Calculated properties

compound  space group  case  theory  remark  result  expt.
orthorhombic tridymite (SiO2)  C222_1, no. 20  (110) surface, 13.2 Å thick  PBE+D3  -  ionization energy 6.48 eV  SiO2 (amorphous): ionisation energy = 9.4 eV
CaPdPb  P-62m  Au substituting for Pd (next to 3 Ca and 6 Pb), 16.7% Au  DFT (LDA)  -  density of states within about 0.4 eV of the Fermi level 0.453 states/eV per atom  -
trigonal GaAl2Sb3  P3m1, no. 156  (11-20) surface, 4.3 Å thick  WC  -  electron affinity 3.55 eV  -
trigonal ordered HgS0.5Te0.5  P3m1, no. 156  Ag_Hg center (next to 1 S and 3 Te), 1 in every 18 substituted  PBE+D3(BJ)  -  substitution energy 0.38 eV  -
rhombohedral HfZrCO  R3m, no. 160  -  MACE-MPA-0 (machine-learned potential)  -  volume 12.5 Å³/atom  -
rhombohedral CrFeO3  R32, no. 155  -  DFT-PBEsol  -  calculated widest gap near the Fermi level 0.353 eV; calculated gap between filled and empty levels 0.353 eV  CrFeO3 (alloy, R-3c): band gap = 1.67 eV (diffuse reflectance at room temperature)
orthorhombic HfSn2GeO8  Cmm2, no. 35  Bi_Sn center (site 1 of 2), 1 in every 4 substituted  DFT-PBE  doubtful  net spin moment of the cell 0.347 μB; largest spin moment on one atom 0.068 μB  -
AlIn5N2As3Sb  P1  -  PET-MAD-S 1.6 (machine-learned potential)  -  volume 23.3 Å³/atom  -
Cu  Fm-3m  (111) surface, 16.5 Å film  DFT-PBEsol  -  surface energy 1.58 J/m2  Cu (Fm-3m): mean surface energy = 1.78 J/m²
rhombohedral LaNbN2Cl2  R3m, no. 160  ultrathin sheet, 2L  DFT (LDA)  doubtful  ionization energy 7.24 eV  -
WTiO4  Imm2  (100) surface, 8.0 Å film  DFT-PBE  -  largest spin moment on one atom 0.762 μB  -
BiSb5Te9  Cm  sheet, 2 layers  r2SCAN+D3(BJ)  -  calculated smallest direct gap 0.672 eV  -